rhombohedral FeNi3S8 (R-3, No. 148) by PET-OMat-S (machine-learned potential) => elastic stiffness coefficient c44 63.72 GPa, Poisson's ratio (Voigt–Reuss–Hill average) 0.253, longitudinal acoustic velocity (polycrystalline average) 6.473 km/s, S-wave velocity of the polycrystalline material 3.721 km/s, θ_D^el 506.5 K
rhombohedral Ga2AlBAs4 (R3m, No. 160) by PET-OMat-S (machine-learned potential) => elastic stiffness coefficient c44 38.68 GPa
rock-salt TaC (Fm-3m) by GGA-PBEsol => elastic stiffness coefficient c44 180.3 GPa, Poisson's ratio (Voigt–Reuss–Hill average) 0.230, longitudinal acoustic velocity (polycrystalline average) 6.664 km/s, S-wave velocity of the polycrystalline material 3.944 km/s, θ_D^el 585.3 K [lab value: C44 = 190 GPa (B1, single crystal, neutron data), Poisson's ratio = 0.24 (298 K), Debye temperature = 590 K (rock salt, powder, calorimetric, specific heat)]
cubic InC (Fm-3m, No. 225) by GGA-PBEsol => elastic stiffness coefficient c44 57.10 GPa, Poisson's ratio (Voigt–Reuss–Hill average) 0.305, longitudinal acoustic velocity (polycrystalline average) 5.428 km/s, S-wave velocity of the polycrystalline material 2.877 km/s, θ_D^el 402.3 K
Pd3In5Al (P3m1) by MACE-MPA-0 (machine-learned potential) => elastic stiffness coefficient c44 18.34 GPa
rhombohedral IrCu3 (R-3m, No. 166) by SevenNet-0 (machine-learned potential) => elastic stiffness coefficient c44 30.57 GPa, Poisson's ratio (Voigt–Reuss–Hill average) 0.380, longitudinal acoustic velocity (polycrystalline average) 4.312 km/s, S-wave velocity of the polycrystalline material 1.899 km/s, θ_D^el 271.8 K
ZnPbS2 (P4/mmm) by PET-OMat-S (machine-learned potential) => elastic stiffness coefficient c44 21.31 GPa, Poisson's ratio (Voigt–Reuss–Hill average) 0.271, longitudinal acoustic velocity (polycrystalline average) 3.835 km/s, S-wave velocity of the polycrystalline material 2.150 km/s, θ_D^el 252.5 K
rhombohedral SnSiC2 (R3m, No. 160) by PET-OMAD-S (machine-learned potential) => elastic stiffness coefficient c44 84.39 GPa, Poisson's ratio (Voigt–Reuss–Hill average) 0.207, longitudinal acoustic velocity (polycrystalline average) 7.330 km/s, S-wave velocity of the polycrystalline material 4.457 km/s, θ_D^el 616.2 K
cubic CsPbI3 (cesium lead iodide) (Pm-3m, No. 221) by LDA => elastic stiffness coefficient c44 3.56 GPa, Poisson's ratio (Voigt–Reuss–Hill average) 0.321, longitudinal acoustic velocity (polycrystalline average) 2.468 km/s, S-wave velocity of the polycrystalline material 1.268 km/s, θ_D^el 117.9 K
rhombohedral LiNaTa2O6 (R3, No. 146) by SevenNet-0+D3(BJ) (machine-learned potential) => elastic stiffness coefficient c44 70.31 GPa, Poisson's ratio (Voigt–Reuss–Hill average) 0.248, longitudinal acoustic velocity (polycrystalline average) 5.436 km/s, S-wave velocity of the polycrystalline material 3.146 km/s, θ_D^el 462.3 K
cubic Ni4GeS8 (F-43m, No. 216) by PET-OMat-S (machine-learned potential) => elastic stiffness coefficient c44 28.31 GPa, Poisson's ratio (Voigt–Reuss–Hill average) 0.357, longitudinal acoustic velocity (polycrystalline average) 4.518 km/s, S-wave velocity of the polycrystalline material 2.131 km/s, θ_D^el 274.7 K
rocksalt vanadium nitride by GGA-PBE => elastic stiffness coefficient c44 126.8 GPa, Poisson's ratio (Voigt–Reuss–Hill average) 0.283, longitudinal acoustic velocity (polycrystalline average) 9.253 km/s, S-wave velocity of the polycrystalline material 5.089 km/s, θ_D^el 818.8 K [lab value: Debye temperature = 420 K (B1, calorimetric, computed per mole of metal atoms only, low-temperature specific heat); VN (Fm-3m): C44 = 133 GPa (film, line-focus acoustic microscopy), Poisson's ratio = 0.256 (film, VRH average of measured elastic constants)]